Calculated properties

[PBE] bcc Au, substitutional Cd (Cd_Au), 1 in 32 (remark: doubtful): ΔE_sub = -0.30 eV
[PBE] Hg2Te3Zn(010) [Imm2], 20.6 Å film: E_vac − E_CBM = 4.69 eV
[PET-OMat-S (machine-learned potential)] AlCo3Fe2 [P-3m1]: speed of sound (shear waves, polycrystal) = 3.530 km s⁻¹, Debye temperature derived from elastic moduli = 517.9 K
[r2SCAN] zinc-blende Si0.5Ge0.5: volume = 21.5 A^3/atom
[PBEsol] Rb2Hg7 [P-3m1]: unit-cell parameter a = 6.853 angstrom, unit cell dimension c = 6.458 angstrom; vs experiment: a = 6.843, c = 6.577 Å (Rietveld refinement of powder diffraction data)
[PBEsol] VNbO4 [P21], neutral O vacancy (site 3 of 4), 36-atom cell, from the pure elements: formation energy = 5.08 eV
[r2SCAN] Ta2NbC3 [P-3m1]: density of states within about 0.4 eV of the Fermi energy = 0.322 states/eV per atom
[PBE] Ag5Pb2O6 [P-31m]: density of states within about 0.4 eV of the Fermi energy = 0.104 states/eV per atom